Simulation summary

In5P2As3 (Cm), at 1.5 GPa; r²SCAN+D3(BJ)-ATM; calculated band gap: 0.61 eV [experiment: In5P2As3 (alloy, F-43m): band gap 0.79 eV (film, 77 K, photoluminescence)]
rock-salt PbSe, +2.4% biaxial strain in the (110) plane, other dimensions held; HSE12; calculated band gap: 0.98 eV [experiment: unstrained PbSe (NaCl type, Fm-3m): band gap 0.26 eV (at L)]
B2Al2NAs2P (P1); HISS; calculated band gap: 1.06 eV
InGa2Ge (R-3m); HSE06; calculated band gap: 0.00 eV
RbPbSbCl6 (P312), at 1 GPa; HSE06; calculated band gap: 3.79 eV
HfW3 (P4/mmm), on the lattice of HfNb3; HSE06; calculated band gap: 0.00 eV
CsNaMg2AsP (Imm2); HSE06; calculated band gap: 1.59 eV
GaAsO4 (Cmmm); LDA; calculated band gap: 0.84 eV
KBaBi (F-43m), on the lattice of KBaSb; SCAN; calculated band gap: 1.07 eV
Hf4Nb4InSn (Cmmm); optB86b-vdW; calculated band gap: 0.00 eV
ScNbW4 (F-43m), on the lattice of ScZrW4; HISS; calculated band gap: 0.00 eV
tetragonal WO3 (P4/ncc), -1.5% uniaxial strain along [110]; HSE06; calculated band gap: 2.40 eV [experiment: unstrained WO3 (monoclinic I (γ-WO3), P21/c): band gap 2.79 eV (powder, sheet-like crystals, mainly {002} facets)]
cubic BaZrO3; HSEsol+SOC; calculated band gap: 4.58 eV [experiment: band gap 5.0 eV (perovskite, powder, optical spectroscopy)]
AuAl (P213), on the lattice of PdAl; rSCAN; calculated band gap: 0.00 eV [experiment: unstrained AuAl (monoclinic B31, P21/m): band gap 0 eV (metallic, no gap)]
Ag2In (Cmcm), +1.5% biaxial strain in the (001) plane, other dimensions held; HSE06; calculated band gap: 0.00 eV
LiZrRuP (F-43m); DD-r²SCANH; calculated band gap: 1.70 eV
HfZrRh2As2 (R3m); rMGGAC; calculated band gap: 1.34 eV
HfSnS3Se (Cm), on the lattice of HfPtS3Se; r²SCAN+D3(BJ); calculated band gap: 0.82 eV
AlSeCl7 (P1), at 8 GPa; HSE06+D3(BJ); calculated band gap: 3.93 eV
Rb2Na2HgAs2 (R-3m); GW (G0W0@HSE06); calculated band gap: 1.68 eV
B2PAs (P-4m2), at 4 GPa; PBEsol; calculated band gap: 0.88 eV
Co2SbAsSe2 (P21); r²SCAN+rVV10; calculated band gap: 0.66 eV
LiAgAl2Se4 (I-42m); DD-RSH-CAM; calculated band gap: 3.11 eV
B2 RuAl (Pm-3m), +3% shear strain between [001] and [110]; HSEsol; calculated band gap: 0.00 eV [experiment: unstrained RuAl (Pm-3m): band gap 0 eV (metallic, no gap)]